DFT results

Within MACE-MPA-0 (machine-learned potential), ZrNbPb2O6 in Fm-3m, No. 225 is found to have a volume of 14.3 Å³/atom.

VRu2IrO8 in Imm2 (at 10 GPa) was studied in SevenNet-l3i5 (machine-learned potential), where its volume equals 10.3 Å³/atom.

Pt3CoGe4 in Pm, No. 6 (biaxially strained by +2.25% in the (001) plane) was studied in SevenNet-l3i5 (machine-learned potential), where its volume equals 16.1 Å³/atom.

Li2NbSe2 in P-4m2 (P-4m2 order with 100% unlike pairs) was studied in SevenNet-0 (machine-learned potential) (remark: doubtful: it relaxed to a cell whose proportions differ from the given one's by over 8%), where its volume equals 21.9 Å³/atom.

Within DFT (PBEsol), InGeSbTe4 in I-4m2 (at 8 GPa) is found to have a volume of 26.4 Å³/atom.

PbCdS2 in P3m1 was studied in DFT-LDA, where its volume equals 24.0 Å³/atom.

When SnO (P4/nmm) is measured, the volume is 17.48 Å³/atom (diffraction). α-SnO was studied in DFT-LDA, where its volume equals 16.7 Å³/atom.

In the lab, As (R-3m) shows a volume of 21.52 Å³/atom (299 K, diffraction). gray As in R-3m, No. 166 was studied in PET-OMAD-S (machine-learned potential) (remark: doubtful: it relaxed to a cell whose proportions differ from the given one's by over 8%), where its volume equals 20.7 Å³/atom.

Within PET-OMAD-S (machine-learned potential), ZnCd2MgS4 in P3m1, No. 156 (biaxially strained by +1% in the (0001) plane) is found to have a volume of 23.0 Å³/atom.

Ge3N4 in I-43d, No. 220 was studied in DFT-LDA, where its volume equals 11.2 Å³/atom.

Within DFT (PBE), Co2Cu2AsSb in P4mm, No. 99 (+1.5% uniaxial deformation along [110]) is found to have a volume of 14.7 Å³/atom.

NaCdO2 in P4/mmm, No. 123 was studied in DFT (PBEsol), where its volume equals 12.1 Å³/atom.